crystal; symmetry; system; method; remark; result; expt.
Pd; R-3m; (0001) surface, 20.4 Å film; MS1; -; work function φ 5.2 eV; Pd (Fm-3m): work function = 5 eV (polycrystal, outgassed and annealed at high temperature in high vacuum)
scheelite-type VScO₄; -; Nb(V), 1 in 8; DD-RSH-CAM; -; "calculated width of the largest electronic gap close to E_F 5.061 eV; calculated energy of the lowest unoccupied state relative to the highest occupied state 5.061 eV"; undoped VScO4 (I41/amd): optical gap = 3.49 eV (77 K, lowest band of the luminescence excitation spectrum)
rhombohedral Cu₇Au₆; R-3m, No. 166; -; BEEF-vdW; doubtful: it includes the strain energy of another functional's geometry; formation enthalpy 0.0 eV per atom; -
TaNb2W8; C2/m; -; N12; -; electronic DOS in a window of about ±0.4 eV centered on the Fermi energy 0.440 states/eV per atom; -
monoclinic CoPS; P2₁/c, No. 14; (100) facet, 10.7 Å film; DFT (PBEsol); -; surface energy per unit area 0.9 J/m^2; -
Y8SiSe3S4; R-3m; neutral Y interstitial, 32-atom cell, from the pure elements; DFT (PBEsol); -; E_f 5.5 eV; -
tetragonal NiFe₂Mn; I4/mmm, No. 139; (100) facet, 3.5 Å film; PBEsol+DMFT; -; "max. long-lived d moment (PM state) 3.880 Bohr magnetons; maximum equal-time d-shell moment 3.965 Bohr magnetons"; -
cubic Mo₃Nb; Fm-3m, No. 225; Mn(Mo) (next to 8 Mo), 16.7% Mn; DFT (r2SCAN); -; "a 6.285 Å; average distance from the dopant site to its 8 nearest neighbors 2.707 Å; relative change in volume per atom -3.822 %"; -